First-principles data

Sc2CoGa (Fm-3m, #225), spin-restricted; r2SCAN; average volume per atom 16.8 Å³/atom
K4Ba10CuNb15O50 (P2/m, #10); r2SCAN; average volume per atom 14.6 Å³/atom
W4Ni6Pd5 (Immm); r2SCAN; G 93 GPa; modulus of elasticity 248 GPa
Ba2In2O5 (Ima2); r²SCAN+U; calculated lowest direct bandgap 1.40 eV [measured: optical gap 2.94 eV (at an unstated temperature, by diffuse reflectance spectroscopy, on a polycrystal)]